Simulation summary

| Compound | Symmetry | System | observed | Method | Remark | Result |
|---|---|---|---|---|---|---|
| PdNiGeSi | Pmn21 | (010) surface, 10.9 Å film | - | PBE | - | calculated energy gap 0.00 eV |
| (010) ordered Na0.5Li0.5TiO2 surface | No. 12 | 7.3 Å film | - | LDA | doubtful: it includes the strain energy of another functional's geometry | surface energy γ 1.68 J/m2 |
| Ga5PN3As | No. 8 | - | - | PBE+D3(BJ) | doubtful: it includes the strain energy of another functional's geometry | excess enthalpy over a mechanical mixture of Cm Ga5P4As and Cm Ga5N4As 73.76 meV atom⁻¹ |
| AgZr2 | No. 139 | - | - | PBEsol | - | enthalpy of formation -0.13 eV per atom |
| (010) Ta2NbC3 surface | No. 71 | 9.0 Å film | - | PBE | - | surface energy γ 1.54 J/m2 |
| Ta2VSi6 | No. 21 | - | - | PBE | - | cell parameter a 4.717 Å; unit-cell parameter b 8.275 Å; unit-cell parameter c 6.531 Å; calculated density 7.574 g/cm³; average nearest-neighbour interatomic distance 2.537 Å; minimum nearest-neighbour distance 2.516 Å |
| Hf2Zr2C3N | No. 166 | chlorine atom occupying a carbon lattice site (next to 3 Hf and 3 Zr), 1 in 12 | - | PBEsol | - | cell parameter a 3.293 Å; unit-cell parameter c 32.12 Å; mean distance between the dopant and its 6 nearest neighbours 2.491 Å; volumetric strain based on volume per atom 2.144 % |
| rutile TiO2 | - | - | volume 10.41 Å³/atom (diffraction) | revPBE | - | average volume per atom 10.9 Å3/atom |
| GeSb2Se2Te2 | R3m | - | - | PBEsol | doubtful: the gap is so narrow that the bands may be inverted | effective mass of electrons 0.13 m_0 |
| ordered Ga0.5Al0.5N | No. 156 | neutral gallium self-interstitial, 36-atom cell | - | WC | doubtful | total spin moment m_s of the cell 0.000 Bohr magnetons; largest atomic spin magnetic moment 0.000 Bohr magnetons |
| PtNi3Al4 | No. 123 | neutral aluminum monovacancy (13-fold site), 32-atom cell, from the pure elements | - | r2SCAN | - | E_form 1.91 eV |
| ordered InGa0.5Al0.5O3 | No. 8 | - | - | PBEsol | - | calculated energy gap 2.01 eV |
| ordered Mg0.75Zn0.25O | No. 65 | neutral zinc-on-magnesium antisite (site 2 of 2), 32-atom cell, from the pure elements | - | LDA | doubtful: it includes the strain energy of another functional's geometry | E_form 3.01 eV |
| TiSiC2 | No. 186 | - | - | PET-OMat-S+D3(BJ) (machine-learned potential) | - | incompressibility 185 GPa |
| Ag5NiSn2 | No. 25 | - | - | r2SCAN | - | near-Fermi-level density of states (DOS, window half-width ≈ 0.4 eV) 0.364 states/eV per atom |
| La4BiSb | No. 107 | - | - | PBE | - | enthalpy of formation -0.83 eV per atom |